tetragonal CaCo2Pb2 (space group I4/mmm) | HISS+SOC | computed band gap: 0.00 eV
D024 TiPt3 (space group P6_3/mmc), (0001) biaxial strain, ε = +2% | HSE06 hybrid DFT | computed band gap: 0.00 eV
rhombohedral GeP (space group R-3m), constrained to the SiP lattice | rev-vdW-DF2 | computed band gap: 0.00 eV; vs experiment: unstrained GeP (C2/m): band gap 0.9 eV
trigonal Ge2Bi2Te5 | GW (G0W0 from PBEsol) | computed band gap: 0.85 eV
M-type GdTaO4 | HSE06 hybrid DFT | computed band gap: 5.60 eV
trigonal HfZr3STe7 (space group P3m1), (0001) biaxial strain, ε = -0.8% | HSE06+D3(BJ) | computed band gap: 0.00 eV
monoclinic SnSi3C2Ge2 (space group Cm), under 1.5 GPa | r2SCAN meta-GGA | computed band gap: 0.00 eV
orthorhombic WAlO4 (space group Immm) | N12 | computed band gap: 0.00 eV
trigonal Al3B5N5As3 (space group P3m1) | N12-SX | computed band gap: 0.00 eV
monoclinic K3Ba6SbP2O3 (space group C2/m) | M06-SX | computed band gap: 1.14 eV
cubic YCoZn4 (space group F-43m), under 5 GPa | HSE06 hybrid DFT | computed band gap: 0.00 eV
rhombohedral RbKSrCr2O8 (space group R3m), +4.5% biaxial strain parallel to (0001), zero out-of-plane strain | HSE06 hybrid DFT | computed band gap: 4.49 eV
orthorhombic VOF2 (space group Imm2), up-up-down-down antiferromagnetic order | LDA+U | computed band gap: 1.51 eV
triclinic KPH (space group P1), ε_[100] = -1.5%, uniaxial | GW (G0W0 from r2SCAN) | computed band gap: 3.60 eV
trigonal SrAg2SeTe (space group P3m1), (10-10) biaxial strain, ε = +3% | rev-vdW-DF2 (remark: doubtful: the gap is so narrow that the bands may be crossed or inverted) | computed band gap: 0.06 eV
rhombohedral Ag3AsS3Te (space group R3m) | HSE12s | computed band gap: 1.82 eV
SbAsTe3 (space group C2/m) | BEEF-vdW | computed band gap: 0.19 eV
SnPb4Se5 (space group R-3m), +2.4% uniaxial strain along [1-100] | HSE06 hybrid DFT | computed band gap: 0.34 eV
trigonal YCuP2S6 (space group P-31c) | r2SCAN+D3(BJ) | computed band gap: 1.51 eV
orthorhombic Na2TlInI4 (space group Imma) | DFT (PBEsol) | computed band gap: 2.28 eV
monoclinic C7H3BrN4 (space group P2_1), under 1.5 GPa | optB86b-vdW | computed band gap: 2.39 eV
ScHfAs (space group P4/nmm), on the lattice of ScHfSb | HSE06 hybrid DFT | computed band gap: 0.00 eV
monoclinic Al2IBr (space group C2/m) | GW (G0W0 from PBEsol) | computed band gap: 1.25 eV
cubic PtIn4 (space group Im-3m) | HSEsol | computed band gap: 0.00 eV